Crystal; Symmetry; lab value; Method; Result
Fe₄CoAl₅; #83; -; r2SCAN meta-GGA; "largest atomic moment 2.05 μB; magnetisation 0.00 T; size of the spin polarisation at Fermi level 0.00 %"
Ba₃Zn₂Sc₂As₂O₅; #139; -; r2SCAN meta-GGA; volume 17.8 Å³/atom
YBiO₄; #13; -; G0W0 with spin-orbit coupling; calculated band gap 2.28 eV
SnSiF; P2; -; r2SCAN+rVV10; volume 21.6 Å³/atom
Li₂Mg₂Rh₂B; #139; -; r2SCAN meta-GGA; volume 16.2 Å³/atom
Ti3CdC2; R-3m; -; r2SCAN meta-GGA; volume 13.3 Å³/atom
Be₁₉SiO₂N₁₀; #194; -; r2SCAN meta-GGA; magnetic moment 0.00 μB/atom
Y₂AgCuO₄; #187; -; r2SCAN meta-GGA; formation energy -2.54 eV/atom
Th6Ir2O8H9; P4/m; -; r2SCAN+rVV10; calculated band gap 0.00 eV
MoB₂O₆; #8; -; HSE06 hybrid DFT; calculated least direct gap 3.86 eV
FeInO₂F₂; #109; -; r2SCAN meta-GGA; bulk modulus 141 GPa
Sb₃Te₅; #164; -; r2SCAN+rVV10; volume 32.8 Å³/atom
1T-zirconium diselenide; -; density = 5.48 g/cm³ (hexagonal), cohesive energy = 5.09 eV per atom (heats of formation); r2SCAN+rVV10; "density 5.38 g/cm³; cohesive energy 5.36 eV/atom"
Bi2CrS4; Pm; -; r2SCAN+rVV10; volume 22.1 Å³/atom
BaNiC2; P4/mmm; -; r2SCAN meta-GGA; calculated band gap 0.00 eV
ThTiO₄; #88; -; AFQMC on the volume (against r2SCAN); correction by AFQMC to the volume -0.1 %
LaCr₃Sn; #129; -; r2SCAN meta-GGA; calculated band gap 0.00 eV
Pt5Si2; I4/m; -; r2SCAN meta-GGA; volume 15.8 Å³/atom
Ba₂CrMn₂P₂O₂; #123; -; r2SCAN meta-GGA; formation energy -1.69 eV/atom
Th2MoOs3; R-3m; -; r2SCAN meta-GGA; "density 16.06 g/cm³; cohesive energy 7.21 eV/atom; states at Fermi level 0.898 per eV per atom"
CuMnO₂; #62; CuMnO2 (C2/m): volume = 11.38 Å³/atom (diffraction); r2SCAN+U; volume 11.6 Å³/atom
Co5Ge; C2/m; -; r2SCAN+DMFT at 600 K with a fixed double counting, paramagnetic; "paramagnet's gap by DMFT 0.0 eV; largest instantaneous local moment along one axis by DMFT 1.60 μB; paramagnet's largest lasting local moment along one axis by DMFT 0.92 μB"
Sc2SnTe5; Cm; -; r2SCAN+rVV10; volume 30.7 Å³/atom
Lu3O4; C2/m; -; r2SCAN meta-GGA; magnetic moment 0.00 μB/atom